DFT results

| formula | space group | method | remark | result | lab value |
|---|---|---|---|---|---|
| Ti2HfO6 | No. 12 | r²SCAN | - | modulus of rigidity 47 GPa; Young's modulus 123 GPa | - |
| Nd2La4O9 | No. 164 | G0W0@r²SCAN | 4f levels left out | one-shot GW band gap 5.91 eV | - |
| Sr2YFe3O8 | P4/mmm | r²SCAN+U | - | V/N 12.5 Å3/atom | volume = 12.52 Å³/atom (diffraction) |
| Cu13O7 | No. 2 | r²SCAN+U+rVV10 | - | magnetic moment per atom 0.00 μ_B/atom | - |
| Hg8Cu3Pd4 | No. 139 | r²SCAN | - | magnetic moment per atom 0.00 μ_B/atom | - |
| Be4CdTe5 | No. 36 | r²SCAN+rVV10 | - | modulus of rigidity 33 GPa; Young's modulus 83 GPa | - |
| AuPt4Cs7Br8Cl16 | No. 35 | HSEsol | - | formation energy from the elements -1.20 eV/atom | - |
| titanium pyroarsenate (TiAs2O7) | No. 5 | r²SCAN | - | V/N 12.7 Å3/atom | TiAs2O7 (C2/c): volume = 12.46 Å³/atom (298 K, diffraction) |